crystal	space group	case	theory	remark	result	observed
MoSSe	-	sheet	PBEsol+SOC	-	calculated minimum direct band gap 1.588 eV	-
SrLaGaO4	I4mm	-1.5% biaxial strain in the (100) plane, other dimensions held	GGA-PBE	-	calculated minimum direct band gap 3.614 eV	-
tetragonal Ti2HfBa3O9	#99	-	GGA-PBE	doubtful	hole effective mass (harmonic mean over directions) 1.206 m_0	-
nitratine (NaNO3)	R-3c	-	GGA-PBEsol	-	atomic volume 12 A^3/atom	volume = 12.69 Å³/atom (diffraction)
monoclinic LuScSi2O7	#5	-	SevenNet-0 (machine-learned potential)	-	lowest ω_opt(Γ) (< 0 if imaginary) 115.3 1/cm	-
monoclinic Al3Ga3N4P2	#8	-	PET-MAD-S 1.6 (machine-learned potential)	-	lowest ω_opt(Γ) (< 0 if imaginary) 96.78 1/cm	-
inverse spinel dicobalt titanate	#74	-	PBE+U	-	lattice parameter along the a axis 5.955 Å; length of lattice vector b 6.013 Å; c 8.615 Å	-
CdHgSTe	R3m	at 1 GPa	r2SCAN meta-GGA	-	lowest ω_opt(Γ) (< 0 if imaginary) 19.45 1/cm	-
monoclinic AlInPAs	#6	uniaxial strain ε = +1.5% along [010]	rev-vdW-DF2	-	calculated minimum direct band gap 0.961 eV	-
WMoO6	Imma	+3.6% uniaxial strain along [001]	PET-OMAD-S (machine-learned potential)	-	atomic volume 14 A^3/atom	-
A15-type V3Ge	-	uniaxial strain ε = +1% along [111]	GGA-PBEsol	-	N(E) within ~0.2 eV of E_F 1.525 states/eV per atom; E_strain 0.545 meV/atom; σ_uniaxial (tensile > 0) 1.471 GPa	-
rhombohedral NbTaNa2O6	#146	-	GGA-PBE	-	density 5.188 g cm⁻³; mean nearest-neighbour distance 2.010 Å; lattice parameter along the a axis 5.382 Å; c 15.92 Å; average distance from the Na site to its 6 nearest neighbors 2.452 Å	-
tetragonal InPS4	#82	-	DFT-LDA	-	enthalpy of formation -0.5 eV per atom	-
half-Heusler titanium cobalt antimonide	-	P = 6 GPa	rev-vdW-DF2	-	electron effective mass m* 2.14 m_0	-
cubic Ru2WLi	#225	-	GGA-PBEsol	-	N(E) within ~0.2 eV of E_F 0.714 states/eV per atom; average Fermi velocity 3.943 10⁵ m/s; VRH shear modulus G 97.84 GPa; VRH Young's modulus 258.9 GPa; elastic tensor component C11 372.7 GPa; elastic tensor component C12 178.9 GPa	-
trigonal Sn2GeSe6	#162	under biaxial strain of -1.2% in the (0001) plane	r²SCAN+D3(BJ)	-	E_strain 3.386 meV/atom; average in-plane stress (tensile positive) -1.809 GPa	-